Calculated properties

Crystal, Space group, System, Theory, Remark, Theoretical smallest direct gap [eV], observed
W2Se3Te, P-3m1, -, rSCAN, -, 0.961, -
ordered In0.5Ga0.5N, "P-4m2, no. 115", -, DFT (PBE), -, 0.193, "In0.5Ga0.5N (alloy, wurtzite, P63mc): band gap = 1.75 eV (film, 295 K, optical absorption)"
Pb2SnSe3, "P-3m1, no. 164", -, vdW-DF-C09, -, 0.181, "Pb2SnSe3 (alloy, Fm-3m): band gap = 0.1 eV (film, doped, 2 K, infrared Landau-level magneto-spectroscopy)"
NaLiC2, C2/c, -, DFT-LDA, -, 3.409, -
LiSbSe2, Cm, +1.5% biaxial strain in the (001) plane, B3LYP, "doubtful: the step to a band edge, which was taken from another method's bands, may not hold here", 0.822, -
ordered Cd0.5Zn0.5Br2, -, 2D slab, DFT (PBEsol), -, 3.400, -
tetragonal ZrO2, -, +2.25% shear strain between [110] and [001], GW (G₀W₀@LDA), -, 5.895, "ZrO2 (tetragonal, P42/nmc): smallest direct gap = 5.87 eV (film, nanostructure, 5 nm layers in Al2O3 nanolaminate, Al2O3 absorption subtracted, optical transmission and reflection)"
InGaAlSb3, P3m1, -, HSE06 hybrid DFT, -, 0.435, -
C, Fd-3m, at 3 GPa, DFT-LDA, -, 5.645, "C (diamond, Fd-3m) at ambient pressure: smallest direct gap = 7.3 eV (298 K)"
Pb2HfTiO6, "Imm2, no. 44", -, GW (G₀W₀@PBE), -, 4.142, -
ordered Ge0.125Si0.875, "Pm, no. 6", -, HSE06 hybrid DFT, -, 1.000, -
ordered Mg0.5Zn0.5O, "Pm, no. 6", -, HSE06@PBE, -, 3.481, "Mg0.5Zn0.5O (alloy, P63mc): band gap = 4.5 eV (film)"